First-principles data

DFT (r2SCAN) gives Sr2IrSiSe6 (space group Cmmm) a net magnetic moment of 0.00 μB per atom.
DFT (r2SCAN) predicts that VCr2P3 (space group P63/mcm) has a formation energy of -0.65 eV per atom.
DFT (r2SCAN) gives CrNiC (space group Pmn21) a net magnetic moment of 0.00 μB per atom.
DFT (r2SCAN) predicts that Ga2WN4 (space group Pmn21) has a density of 7.80 g/cm³, an energy above competing phases of 275 meV/atom and a cohesive energy of 4.99 eV/atom.
DFT (r2SCAN) gives the (10-17) surface of calcium nitride fluoride (space group R-3m) a surface energy of 0.81 J/m².
DFT (r2SCAN) gives the (310) surface of CeSiC2 (space group I-42d) a surface energy of 1.36 J/m².
DFT-PBEsol predicts that Ti2CrMn2C2 (space group I4/mmm) has a formation energy of -0.45 eV per atom.
DFT (r2SCAN) predicts that SrCu3O3 (space group P1) has a volume of 14.2 Å³ per atom.
PBEsol+DMFT at 600 K with a fixed double counting predicts that MgCo (space group Fd-3m) has a magnetic ions' share of the states at the poorer edge of the gap by DMFT, taken as 0 if there is no gap or a wide band sets it of 0.00 % and a mean lasting moment of the Co atoms by DMFT of 0.40 μB.
r2SCAN+rVV10 gives Cu2SnPS4F (space group I-4) a volume of 18.7 Å³ per atom.
DFT (r2SCAN) gives BaZnW2Te6 (space group P-1) a formation energy of -0.56 eV per atom.
DFT (r2SCAN) gives PaFe2 (space group Fd-3m) a shear modulus of 31 GPa and a Young's modulus of 86 GPa.
AFQMC on cohesion (with the RPA's size correction) predicts that Cd4TeSeS2 (space group I-42m) has a cohesive energy by AFQMC of 2.64 eV per atom and a share of the cohesive energy that comes from correlation of 41 %.
r2SCAN+U gives KCoO2 (space group Pna21) a volume of 15.2 Å³ per atom. Measurements on KCoO2 (P4/nmm) find a volume of 14.36 Å³/atom (diffraction).
DFT (r2SCAN) predicts that Mo2CrB2 (space group P4/mbm) has a density of 8.34 g/cm³, an energy above competing phases of -8 meV/atom, a cohesive energy of 5.85 eV/atom and a states at Fermi level of 0.50 per eV per atom.
DFT (r2SCAN) gives LaAu3O6 (space group C2/c) a theoretical band gap of 1.62 eV.
r2SCAN+rVV10 gives InSn3Sb (space group Imm2) a net magnetic moment of 0.00 μB per atom.
DFT (r2SCAN) gives ZnGeF4 (space group Pnma) a theoretical least direct gap of 5.17 eV.
DFT (r2SCAN) gives MgNpRuO6 (space group P-1) a volume of 11.7 Å³ per atom.
DFT (r2SCAN) predicts that YFe4Si2 (space group Pnnm) has a density of 6.14 g/cm³, an energy above competing phases of 31 meV/atom, a cohesive energy of 4.98 eV/atom and a states at Fermi level of 0.42 per eV per atom.
DFT (r2SCAN) gives the (021) surface of FeNi2Ge3 (space group Pnma) a surface energy of 1.48 J/m².
DFT (r2SCAN) gives a dilute Cu dopant in Re2Ru3Os2Ir5 (space group Amm2) a heat of solution of Cu of 0.74 eV, a heat of solution of Cu at saturation of 0.74 eV and a change of volume by one atom of Cu of -1.5 Å³.
DFT (r2SCAN) predicts that AlRhZrO5 (space group P21/c) has an energy above competing phases of 63 meV/atom and a cohesive energy of 6.28 eV/atom.
r2SCAN+U predicts that Zn2FeScO5 (space group P63/mmc) has a density of 4.96 g/cm³ and an energy above competing phases of 24 meV/atom.